Simulation summary

Within HSE06, aluminum-site lead in sodalite-type C4A3 (1 out of 12) is found to have a computed widest gap in the density of states around E$_F$ of 2.264 eV, a computed energy separation between the highest filled and lowest empty states of 1.388 eV, a total spin moment per cell of 1 Bohr magnetons and a largest atomic spin magnetic moment of 0.159 Bohr magnetons.
Within B3PW91, In substituting for Pb in RbPb2Br5 [Fmmm] (1 in 8) is found to have a computed widest gap in the density of states around E$_F$ of 1.664 eV, a computed energy separation between the highest filled and lowest empty states of 1.552 eV, a total spin moment per cell of 1 Bohr magnetons and a largest atomic spin magnetic moment of 0.403 Bohr magnetons. Experiment gives undoped RbPb2Br5 (tetragonal (NH4)Pb2Br5 type, I4/mcm) an optical gap of 3.36 eV (powder, 300 K, diffuse reflectance UV-Vis).
Within r2SCAN, neutral antisite indium on the gallium sublattice (site 3 of 5) in trigonal ordered In$_{0.25}$Ga$_{0.625}$Al$_{0.125}$P [P3m1, No. 156] (48-atom supercell) is found to have a computed widest gap in the density of states around E$_F$ of 1.089 eV and a computed energy separation between the highest filled and lowest empty states of 1.089 eV.
trigonal Ge$_3$Se$_2$Te [P3m1, No. 156] was studied in r2SCAN, where its computed widest gap in the density of states around E$_F$ equals 0.539 eV and its computed energy separation between the highest filled and lowest empty states equals 0.539 eV.
Silver-site iron in rhombohedral AgNCO [R$\bar{3}$, No. 148] (1 out of 6) was studied in r2SCAN, where its computed widest gap in the density of states around E$_F$ equals 1.048 eV and its computed energy separation between the highest filled and lowest empty states equals 1.048 eV.
Within HSE06, a neutral Li interstitial in half-Heusler NbIrGe [F-43m] (24-atom cell) is found to have a computed widest gap in the density of states around E$_F$ of 1.251 eV and a computed energy separation between the highest filled and lowest empty states of 0.000 eV.
Within HSE06, S substituting for O (2-fold site) in Ba5Cr5O14 [P-3m1] (1 in 14) (remark: not the ground state; doubtful) is found to have a computed widest gap in the density of states around E$_F$ of 1.518 eV.
Within HSE06, Ag2ZnSnTe4 [I-42m] is found to have a computed widest gap in the density of states around E$_F$ of 0.413 eV and a computed energy separation between the highest filled and lowest empty states of 0.413 eV.
monoclinic GaAl$_5$As$_3$Sb$_3$ [Pm, No. 6] was studied in DSH, where its computed widest gap in the density of states around E$_F$ equals 1.541 eV and its computed energy separation between the highest filled and lowest empty states equals 1.541 eV.
Silicon-site beryllium (site 1 of 2) in kyanite (Al$_2$SiO$_5$) (1 out of 4) was studied in B1WC, where its computed widest gap in the density of states around E$_F$ equals 5.662 eV, its computed energy separation between the highest filled and lowest empty states equals 0.517 eV, its total spin moment per cell equals 2 Bohr magnetons and its largest atomic spin magnetic moment equals 0.556 Bohr magnetons. When undoped Al2SiO5 (kyanite, P-1) is measured, the band gap is 9.4 eV (300 K, normal-incidence specular reflectance).
Within HISS, a neutral B self-interstitial (B_i) in CsZn2BO3Cl2 [R32] (36-atom cell) (remark: doubtful) is found to have a computed widest gap in the density of states around E$_F$ of 2.623 eV.
Tin-site bismuth in černýite (copper cadmium tin sulphide) (1 out of 4) was studied in HSE06, where its computed widest gap in the density of states around E$_F$ equals 0.890 eV and its computed energy separation between the highest filled and lowest empty states equals 0.000 eV. Measurements on undoped Cu2CdSnS4 (tetragonal, I-42m) find a band gap of 1.38 eV.
Within r2SCAN+D3(BJ), triclinic ordered GaSe$_{0.375}$S$_{0.625}$ [P1, No. 1] is found to have a computed widest gap in the density of states around E$_F$ of 1.743 eV and a computed energy separation between the highest filled and lowest empty states of 1.743 eV.
tetragonal CsZn4As3 [P4/mmm] was studied in HSE06, where its computed widest gap in the density of states around E$_F$ equals 0.610 eV and its computed energy separation between the highest filled and lowest empty states equals 0.610 eV.
Within LDA, Cl substituting for S (site 1 of 3) in Ge2SSe [P3m1] (1 in 12) is found to have a computed widest gap in the density of states around E$_F$ of 0.211 eV and a computed energy separation between the highest filled and lowest empty states of 0.000 eV. When undoped Ge2SSe (alloy, Pnma) is measured, the band gap is 1.38 eV (polarised absorption and photoreflectance).
Within PBEsol, zinc-site indium in orthorhombic perovskite zinc metagermanate (1 out of 8) is found to have a computed widest gap in the density of states around E$_F$ of 1.647 eV and a computed energy separation between the highest filled and lowest empty states of 0.000 eV.